Calculated properties

Calculations on HgZn3Se3Te (P3m1) with PET-OMat-S (machine-learned potential) yield an average volume per atom of 26.7 A^3/atom.
With LDA, we obtain for alpha-cristobalite germanium oxide (P41212, #92) an average volume per atom of 13.7 A^3/atom. Measurements on GeO2 (P42/mnm) find a volume of 9.26 Å³/atom (diffraction).
Calculations on tetragonal Y2ScInN4 (I4/mmm, #139) (under an applied pressure of 3 GPa) with PBEsol yield an average volume per atom of 13.0 A^3/atom.
Calculations on tetragonal Y3Si2 (P4/mbm, #127) with BEEF-vdW yield an average volume per atom of 23.6 A^3/atom.
Calculations on tetragonal Ga5PAs4 (I-4, #82) with GFN1-xTB (tight binding) yield an average volume per atom of 23.7 A^3/atom.
Calculations on SrYAuS3 (Cmcm) with PBEsol yield an average volume per atom of 21.9 A^3/atom.
With HSE06, we obtain for orthorhombic MgZn2Te3 (Imm2, #44) an average volume per atom of 30.6 A^3/atom.
Calculations on Ta3In (P4/mmm) (+0.8% uniaxial strain along [001]) with LDA yield an average volume per atom of 18.0 A^3/atom.